| Crystal | Space group | System | observed | Functional | Remark | Result |
|---|---|---|---|---|---|---|
| PbS<sub>3</sub> | P2<sub>1</sub>/m | interstitial Zn atom | - | the study of a defect (r2SCAN+rVV10, against HSE06's band edges) | - | ΔE<sub>f</sub> of the defect at midgap under optimal growth conditions for its formation 1.32 eV; interstitial formation energy at mid-gap (elemental reference) -0.63 eV |
| WSb<sub>2</sub>O<sub>6</sub> (100) | Fmm2 | - | - | r2SCAN+rVV10 | - | electron affinity at the semilocal level 4.63 eV; VBM depth below vacuum (semi-local functional) 7.04 eV |
| BiInTe | Pnma | - | - | r2SCAN+rVV10 | - | E<sub>f</sub>(V_Te) at the surface 1.54 eV |
| Nb<sub>5</sub>Si<sub>4</sub> (210) | P4<sub>1</sub>2<sub>1</sub>2 | - | - | r²SCAN | - | work function Φ 4.24 eV |
| KB<sub>6</sub> | Pm-3m | - | - | r²SCAN | - | incompressibility 139 GPa |
| sillenite Bi<sub>12</sub>GaO<sub>20</sub> (111) | - | - | - | r2SCAN+rVV10 | - | surface energy σ 0.77 J m-2 |
| ScAu<sub>4</sub> | I4/m | - | formation enthalpy = -286.5 kJ/mol (high-temperature direct synthesis calorimetry) | r²SCAN | - | enthalpy of formation -0.58 eV atom⁻¹ |
| AgInSeS | I2<sub>1</sub>2<sub>1</sub>2<sub>1</sub> | - | - | r2SCAN+rVV10 | - | V/N 25.8 A^3/atom |
| YZnAsO (101) | P4/nmm | - | - | r2SCAN+rVV10 | - | surface energy σ 1.14 J m-2 |
| ScBO<sub>3</sub> | C2/c | - | ScBO3 (calcite, R-3c): density = 3.47 g/cm³ (X-ray) | r²SCAN | - | theoretical density 3.64 g/cc; ΔE vs. competing phases 24 meV per atom; cohesive energy 7.00 eV atom⁻¹ |
| HfNb<sub>2</sub>C<sub>3</sub> | P-3m1 | - | - | r2SCAN+rVV10 | - | V/N 11.6 A^3/atom |
| La<sub>3</sub>AlO<sub>6</sub> | Cmc2<sub>1</sub> | - | - | r²SCAN | - | enthalpy of formation -3.64 eV atom⁻¹ |
| Nd<sub>8</sub>Cr<sub>7</sub>SbO<sub>24</sub> | P-1 | - | - | r2SCAN+U | 4f moments left out | magnetic moment 0.07 μB per atom |
| Sc<sub>2</sub>FeSi<sub>2</sub> | C2/m | - | - | r2SCAN+rVV10 | - | theoretical density 4.10 g/cc; ΔE vs. competing phases -6 meV per atom; cohesive energy 5.33 eV atom⁻¹; electronic density of states at the Fermi level N(E<sub>F</sub>) 0.39 per eV per atom |
| Sr<sub>5</sub>Ga<sub>6</sub>O<sub>14</sub> | P2<sub>1</sub>/c | interstitial F atom | - | r2SCAN, against HSE06's band edges | - | donor depth below E<sub>c</sub> 3.16 eV; acceptor level above the VBM 1.60 eV; distance of the deepest charge transition level from the closer band edge 1.60 eV |
| Sr<sub>2</sub>MgWO<sub>6</sub> | I4/m | - | - | HSE | - | V/N 12.3 A^3/atom |